Calculated properties

[DFT (r2SCAN)] Co, slab cut parallel to the (110) plane, about 8 Å thick, with Cu for the outermost Co: work function = 4.4 eV
[DFT (r2SCAN)] W2Ta [P-3m1], (10-10) surface, 7.9 Å film: work function = 4.3 eV
[DFT (PBE)] Ti(10-10) surface [P6/mmm], 12.9 Å film: work function = 3.3 eV [expt.: Ti (P63/mmc): work function 4.33 eV (clean surface in vacuum)]
[DFT (PBEsol)] LaNi2Ge2(100) surface [I4/mmm], 6.2 Å film: work function = 3.9 eV
[DFT (PBEsol)] CoPtSi2(010) surface [Pmc21], 5.9 Å film: work function = 4.8 eV
[DFT (LDA)] HgIn, slab cut parallel to the (11-20) plane, about 7 Å thick, with Ag for the outermost Hg: work function = 4.4 eV
[optB88-vdW] GeSi3C3Sn(11-20) surface [P3m1], 8.4 Å film: work function = 4.7 eV
[DFT (r2SCAN)] CuSn4(110) surface [Ccce], 8.3 Å film: work function = 4.2 eV
[DFT (LDA)] PdNiGe2 [Pmc21], (010) surface, 5.9 Å film: work function = 4.6 eV
[DFT (PBEsol)] delta-HfN(001) surface, 11.2 Å film: work function = 2.3 eV [expt.: HfN (Fm-3m): work function 3.7 eV]
[DFT (PBEsol)] BaMn2P2(101) surface [I4/mmm], 3.6 Å film: work function = 4.0 eV
[PBE+D3(BJ)] Bi3Se4 [R-3m], 2D form, 1 layer: work function = 4.5 eV
[DFT (PBE)] HfTiGe2Si2(110) surface [F222], 8.7 Å film: work function = 4.0 eV
[DFT (PBEsol)] WC(10-10) surface [P63/mmc], 5.1 Å film: work function = 4.6 eV [expt.: WC (P-6m2): work function 4.3 eV (approximate value)]
[DFT (PBEsol)] TiGe2, slab cut parallel to the (010) plane, about 11 Å thick: work function = 4.6 eV
[PBE+D3] Sr2CuO3 [Immm], (001) surface, 19.1 Å film: work function = 2.1 eV
[DFT (PBE)] bcc Fe(001) surface, 7.1 Å film: work function = 3.9 eV [expt.: work function 4.68 eV (bcc, single crystal, (001) face)]
[optB88-vdW] NbSe2 [P63/mmc], sheet, 3 layers: work function = 5.8 eV [expt.: NbSe2 (P63/mmc): work function 5.9 eV]
[DFT (LDA)] AgAl3(001) surface [C2/m], 4.8 Å film: work function = 4.4 eV
[DFT (PBEsol)] LaC2, (001) film, about 13 Å thick, with Si for the outermost C: work function = 5.1 eV
[DFT (r2SCAN)] In, slab cut parallel to the (111) plane, about 10 Å thick: work function = 4.0 eV
[DFT (PBE)] NiAgAl2(11-20) surface [R3m], 8.6 Å film: work function = 4.2 eV
[DFT (PBE)] hcp Pt(11-20) surface, 5.5 Å film: work function = 5.6 eV [expt.: Pt (phase not stated): work function 5.7 eV (approximate, effective work function of electrode)]
[DFT (PBEsol)] Cu3Se2 [P-421m], (100) surface, 9.4 Å film: work function = 5.5 eV